{"compound": "aqueous-phase scission by H3PO4 of the Al–N linkage in the [Al(OH)3–NH2]⁻ cluster representing AlN in basic solution", "system": "3 further explicit waters, etchant at 1 mol/L, a path on which the metal first binds the new group", "method": "PBE0-D3(BJ)/SMD//B3LYP-D4", "remark": "this method missed its lab check; the change with temperature is unreliable; the metal has fewer neighbors than in many solids, so may react far more easily than its film; the metal may hold too few waters; ωB97M-V's barriers on metals are below measured ones", "log10 of the Eyring rate per bond in s⁻¹ (80 °C, 1 mol/L of etchant)": 9.7, "log10 of the Eyring rate per bond in s⁻¹ (160 °C, 1 mol/L of etchant)": 10.6}
{"compound": "4H-carborundum", "space_group": "P63mc, hexagonal", "system": "Ru(Si), in its lowest form at each charge", "method": "HSE06", "remark": "not checked against measurements", "lowest principal value of the elastic dipole (positive if it expands the crystal) (charge +1, Fermi level at the valence band top) [eV]": 3.4, "middle principal value of the elastic dipole (positive if it expands the crystal) (charge +1, Fermi level at the valence band top) [eV]": 7.0, "highest principal value of the elastic dipole (positive if it expands the crystal) (charge +1, Fermi level at the valence band top) [eV]": 8.4}
{"compound": "H2 adsorbed on Ru(0001) precovered with 1.3 cymene per nm²", "system": "1.59 nm² cell, cymene: p-cymene", "method": "rev-vdW-DF2", "remark": "an adsorbed state may be short-lived", "shortest bond from adsorbate H to surface Ru [Å]": 1.70, "H-H bond length within the adsorbate [Å]": 0.99}
{"compound": "amorphous InGaZnO4 cooled from the melt at 3 K/ps", "system": "Ga atom (bonded to 4 O; 3.83 Å from the defect) at an O vacancy holding one H (charge -1; as H on metal; the missing O was bonded to 3 In; nearest metals In at 1.9 Å, In at 1.9 Å, In at 2.0 Å, Zn at 2.9 Å and Ga at 3.5 Å)", "method": "r2SCAN", "remark": "such values missed their lab check; a learned potential made the glass; metals trap two of the electrons, and in HSE06 such forms are almost never as stable as charge +1; includes a lasting rearrangement of the glass", "quadrupole coupling C_Q of ⁷¹Ga [MHz]": -17.7, "field-gradient asymmetry η": 0.76}
{"compound": "gaseous bis(bis(trimethylsilyl)amido)germanium (Ge(hmds)2)", "system": "C atom (bonded to 3 H and Si; one of 12 alike), isolated molecule", "method": "RPBE ΔSCF on r²SCAN+rVV10 geometries", "core-level C 1s binding energy (from the vacuum level, calibrated to one measured line) [eV]": 289.30, "core-level C 1s binding-energy shift (relative to C bonded to 4 H in gaseous CH4) [eV]": -1.54}
{"compound": "lone Mn adatom on stepped Cu(111) at the B step (triangular microfacet)", "method": "transition-state theory on PBEsol with r²SCAN+rVV10's prefactor", "remark": "the same calculation in r2SCAN+rVV10 missed its lab check on barriers; the prefactor is assumed, and may be tenfold off", "rate per path of descending the step by exchange (25 °C) [s⁻¹]": 3.2e+09, "rate per path of descending the step by exchange (100 °C) [s⁻¹]": 1.1e+10, "rate per path of descending the step by exchange (250 °C) [s⁻¹]": 4.7e+10}
{"compound": "thermal ALD of rhodium on Rh(111) from (acetylacetonato)(1,5-cyclooctadiene)rhodium and O2", "system": "doses: 10 Pa for 2 s then 100 Pa for 10 s, with 5 s purges, acac: acetylacetonate, cod: 1,5-cyclooctadiene", "method": "a mean-field microkinetic model on r²SCAN+rVV10//rev-vdW-DF2 (worse than guessing on published processes)", "remark": "this model missed its lab check; the model has no sink for the precursor's carbon, so any that stays limits growth; the slab's lower magnetic state isn't used; self-limited growth", "net Rh growth per cycle (300 °C) [atoms/nm²]": 1.8, "net Rh growth per cycle (400 °C) [atoms/nm²]": 1.8}
{"compound": "*SiH3SiH2SiH2 → *SiH3SiH2 + *SiH2 on the Si-terminated (112) facet of tetragonal-phase WSi2", "method": "r²SCAN+rVV10//rev-vdW-DF2", "remark": "not checked against measurements", "reaction energy (each species adsorbed separately) [eV]": -0.69}
{"compound": "rutile TiO2 supercell (8 formula units) with 1 La and 1 V substituting for Ti atoms", "system": "lowest arrangement found, stress-free, space group P1", "method": "r²SCAN+rVV10", "remark": "not checked against measurements; the rutile cell is partly reconstructed", "effective coordination number of La": 6, "largest displacement of La from its ideal site [Å]": 0.23, "mean bond length of V [Å]": 1.744, "shortest bond of V [Å]": 1.662, "effective coordination number of V": 3.7, "largest displacement of V from its ideal site [Å]": 0.43}
{"compound": "2L PtS2 (antiparallel, AbC CbA)", "system": "sites lettered from the bottom, anions in capitals", "method": "LDA", "remark": "not checked against measurements", "energy relative to AbC AcB stacking [meV per unit cell]": 112.66, "interlayer spacing between the facing atomic planes [Å]": 3.643}
{"compound": "periodic stack of TiO2 and ZrO2 (110) layers sharing one rutile lattice", "system": "2 and 2 cation planes in turn, stress-free, space group P-1, the ideal rutile cell's axes a ≤ b", "method": "r²SCAN+rVV10", "remark": "not checked against measurements", "lattice constant a [Å]": 4.745, "lattice constant b [Å]": 4.754, "lattice constant c [Å]": 3.135, "volume per formula unit [Å³]": 35.35, "largest deviation of a cell angle from 90° [degrees]": 1.6}
{"compound": "clean (11-20)-oriented GaN surface", "system": "reaction In (adatom) + Ga (top layer) → In (top layer) + Ga (adatom) (an adatom's exchange into the top layer), 1.14 nm² cell", "method": "rev-vdW-DF2//r²SCAN+rVV10", "remark": "not checked against measurements", "reaction energy [eV]": 1.21}
{"compound": "clean m-HfO2(-111)", "system": "ligand transfer O* + SOCl2 → O-SOCl* + Cl*, which hands Cl to a top Hf atom (originally bonded to 6 O), 1.31 nm² cell", "method": "r²SCAN+rVV10", "remark": "not checked against measurements; a higher saddle may lie on the way; the ligand ends on another atom; the saddle covers only a later part of the step; the saddle covers only part of the step", "reverse barrier [eV]": 1.99}
{"compound": "interstitial H near the interface of SiO2 on Si(001) (model 3)", "system": "5.6 Å into the amorphous SiO2 from interface 1, bonded to 1 O at charge +1, bonded to 1 Si at charge -1", "method": "HSE06", "remark": "one site in one model; one charge is only metastable; a lower state of another sort isn't counted; this method missed its lab check; includes rebonding", "mass-weighted displacement ΔQ between the charge states (+1/0) [amu^½ Å]": 4.7}
{"compound": "the product complex of the gas-phase ligand exchange Pt(MeCp)(CH3)3 + AlH3 → PtH(MeCp)(CH3)2 + AlH2(CH3)", "system": "singlet", "method": "r²SCAN-D4//ωB97X-D3(BJ)", "remark": "not checked against measurements", "enthalpy at 298 K relative to the separated reactants [kJ/mol]": -116.6}
{"compound": "gaseous SiH(NMe2)", "system": "name: (dimethylamido)hydridosilicon", "method": "binary-encounter-Bethe (BEB) theory on Hartree-Fock orbitals with an ωB97M-V threshold", "remark": "not checked against measurements", "electron-impact ionization rate coefficient (Maxwellian electrons, kT = 2 eV) [m³/s]": 6.1e-16, "electron-impact ionization rate coefficient (Maxwellian electrons, kT = 3 eV) [m³/s]": 3.8e-15, "electron-impact ionization rate coefficient (Maxwellian electrons, kT = 5 eV) [m³/s]": 2e-14, "electron-impact ionization rate coefficient (Maxwellian electrons, kT = 10 eV) [m³/s]": 9e-14}
{"compound": "GdScO3 in its perovskite form", "system": "(001) film at +3% biaxial strain, space group Cc, pseudocubic axes a ≤ b", "method": "PBEsol on r²SCAN+rVV10 geometries", "remark": "not checked against measurements", "mean Born effective charge of Gd along a [e]": 3.91, "mean Born effective charge of Gd along b [e]": 3.91, "mean Born effective charge of Gd along c [e]": 3.90, "mean Born effective charge of Sc along a [e]": 3.91, "mean Born effective charge of Sc along b [e]": 3.91, "mean Born effective charge of Sc along c [e]": 3.98}
{"compound": "gaseous InEt2Cl", "system": "name: chlorodiethylindium", "method": "ωB97M-V//ωB97X-D3(BJ)", "remark": "not checked against measurements", "vertical ionization energy [eV]": 9.15, "adiabatic ionization energy [eV]": 8.33, "adiabatic electron affinity [eV]": 0.85, "anion vertical detachment energy [eV]": 1.77}
{"compound": "alpha-quartz silicon(IV) oxide", "space_group": "P3221, trigonal", "system": "V(O)–Mg(Si) center, charge 0", "method": "r2SCAN", "remark": "such values missed their lab check; an unsure alignment", "initial-state Si 2p binding-energy shift from the perfect crystal (one atom 3.3 Å from the defect's centre) [eV]": 0.21, "initial-state Si 2p binding-energy shift from the perfect crystal (one atom 3.4 Å from the defect's centre) [eV]": 0.42, "initial-state O 1s binding-energy shift from the perfect crystal (one atom 3.7 Å from the defect's centre) [eV]": -2.34, "initial-state Si 2p binding-energy shift from the perfect crystal (one atom 3.7 Å from the defect's centre) [eV]": 0.40, "initial-state Si 2p binding-energy shift from the perfect crystal (one atom 3.9 Å from the defect's centre) [eV]": -1.25, "initial-state O 1s binding-energy shift from the perfect crystal (one atom 4.1 Å from the defect's centre) [eV]": 2.89}
{"compound": "surface-hydroxylated (0001) α-Al2O3 (areal density of bridging OH = 15.3 nm⁻²)", "system": "Al atom (in C2H6AlO3; bonded to 2 C and O, and to 2 O of the surface) of the adsorbed product of the step O-AlMe2* + O3 → O-AlMe(CH2-OOOH)* (earlier: AlMe3 monomer binds at O-H and loses Me as CH4), coverage 0.73 per nm²", "method": "r²SCAN ΔSCF on r²SCAN+rVV10 geometries", "remark": "its lab check passed, but had no case like this; the product may have lower forms", "core-level Al 2p3/2 binding-energy shift (relative to the substrate's own line) [eV]": -0.24, "initial-state part of the Al 2p3/2 shift (relative to the substrate's own line) [eV]": -0.35, "final-state (screening) part of the Al 2p3/2 shift (relative to the substrate's own line) [eV]": 0.11}
{"compound": "Ni", "space_group": "Fm-3m", "system": "in shear on (001) along [100], other stresses relaxed", "method": "PBEsol", "distance between the Ni-Ni neighbours that the load stretches most (at 0% shear strain) [Å]": 2.450, "distance between the Ni-Ni neighbours that the load stretches most (at 1.4% shear strain) [Å]": 2.468, "distance between the Ni-Ni neighbours that the load stretches most (at 3.5% shear strain) [Å]": 2.498, "distance between the Ni-Ni neighbours that the load stretches most (at 7% shear strain) [Å]": 2.557, "distance between the Ni-Ni neighbours that the load stretches most (at 10.5% shear strain) [Å]": 2.627, "distance between the Ni-Ni neighbours that the load stretches most (at 12.2% shear strain) [Å]": 2.668}
{"compound": "bare Ir(111)", "system": "Si atom (in Cl2Si; bonded to 2 Cl, and to 3 Ir of the surface) of reacted SiHCl3 (split into Cl2Si (on Ir), H (on Ir) and Cl (on Ir)), coverage 0.98 per nm²", "method": "PBEsol ΔSCF on r²SCAN+rVV10 geometries", "remark": "not checked against measurements; other products may be lower", "core-level Si 2p3/2 binding-energy shift (relative to Si bonded to H and 3 Cl in gaseous SiHCl3, after adding the adsorbate-free surface's work function) [eV]": -2.95}
{"compound": "gas-phase ion-pair formation e⁻ + InCl2(NEtMe) → InCl(NEtMe)⁺ (rearranged) + Cl⁻ + e⁻", "method": "r²SCAN-D4//ωB97X-D3(BJ)", "remark": "not checked against measurements", "thermochemical threshold energy at 0 K [eV]": 7.29}
{"compound": "cobalt monoaluminide", "space_group": "Pm-3m, cubic", "system": "freestanding [111]-oriented nanowire, 0.42 nm in diameter,, 6 atoms per repeat, as Al3Co3", "method": "PBEsol", "largest atomic magnetic moment [μB]": 1.04, "lowest atomic magnetic moment (negative if opposed to the largest) [μB]": -0.04, "net sum of the atomic magnetic moments (per 6-atom cell) [μB]": 3.00}
{"compound": "4-layer-thick WS2 sheet with an AbA-BcB-CaC-AbA stacking arrangement", "system": "sites lettered from the bottom, anions in capitals, doped by two symmetric gates, carriers at 300 K, atoms held fixed, steps are vacuum above minus below, each extrapolated to the plane midway between the outermost atoms", "method": "r²SCAN+rVV10", "remark": "this method missed its lab check", "electrostatic potential step with 3×10¹³ electrons per cm² [mV]": -18.4}
{"compound": "PtAl", "space_group": "P213", "system": "free-standing 0.46 nm diameter [110] nanowire, 8 atoms per repeat, as Al4Pt4", "measured": "undoped PtAl (cubic chiral B20 (FeSi type), P213): band gap 0 eV (metallic, no gap)", "method": "r2SCAN", "remark": "partly reconstructed from the ideal cut", "computed band gap [eV]": 0.34}
{"compound": "N in place of one Si atom 3.1 Å below the Si-terminated C54-TiSi2(111) surface", "system": "axes a < b < c, N relaxes off the site", "method": "RPBE on rescaled rev-vdW-DF2 geometries", "remark": "the same calculation in rev-vdW-DF2 missed its lab check on pure metals; the clean surface is partly reconstructed; a host atom moved far off its site", "substitution energy (N taken from gaseous NH3 minus 3/2 H2, Si returned to solid Si) [eV]": 2.68}
{"compound": "antipolar Pbca-Hf0.5Zr0.5O2 with 6.25% of the host cations replaced by gallium and 1.56% of the oxygen sites left vacant to compensate", "system": "clamped to the polar phase's (001) plane at +2% biaxial strain, in its own lowest orientation, one quasi-random Hf15Zr15Ga2O63 cell", "method": "LDA", "remark": "not checked against measurements", "energy relative to the polar Pca21 film [meV per formula unit]": -11.5}
{"compound": "Mg/Sb co-substituted anatase TiO2 with 1 Mg and 2 Sb on the Ti sublattice per 8 f.u.", "system": "lowest arrangement found, stress-free, space group P2, the ideal anatase cell's axes a ≤ b, single domain at 0 K and fixed strain", "method": "r²SCAN+rVV10 with PBEsol's Born charges and ε∞", "remark": "this method missed its lab check", "permittivity between fields of ±1 MV/cm (along b)": 29.4, "polarization induced by 1 MV/cm (along b, in the stiffer sense) [μC/cm²]": 2.50, "energy density stored at 1 MV/cm (along b, in the stiffer sense) [J/cm³]": 1.24, "polarization induced by 1 MV/cm (along b, in the softer sense) [μC/cm²]": 2.53, "energy density stored at 1 MV/cm (along b, in the softer sense) [J/cm³]": 1.25}
{"compound": "W(110) (clean surface)", "system": "HfCl4 adsorbed on a full inhibitor layer of methanesulfonic acid (bound by MeSO3H → CH3SO3* + ½ H2; 6.1 per nm²), less one molecule per cell,, 1.48 nm² cell, gas at 10 Pa", "method": "transition-state theory on rev-vdW-DF2//r²SCAN+rVV10", "remark": "not checked against measurements; with estimated vibrations", "log10 of the equilibrium fractional coverage by the intact molecule, ignoring reactions (250 °C)": -4.3}
{"compound": "Nb(CH3)3Cl2(ads) → Nb(CH2)(CH3)2Cl2(ads) + H(ads) on Si-terminated NbSi2(10-12)", "method": "rev-vdW-DF2", "remark": "this method puts whole depositions too far uphill; a bond is so stretched that an adsorbate may be little more than its pieces", "reaction energy (each species adsorbed separately) [eV]": -0.79}
{"compound": "vanadium(IV) carbide", "space_group": "Fm-3m, cubic", "system": "H(i), most stable site, H next to 1 C", "method": "r2SCAN", "remark": "run without spin, though r2SCAN would give the crystal moments", "vibrational energy ħω of H in the fixed host (lowest of three modes) [meV]": 138, "vibrational energy ħω of H in the fixed host (middle of three modes) [meV]": 138, "vibrational energy ħω of H in the fixed host (highest of three modes) [meV]": 292}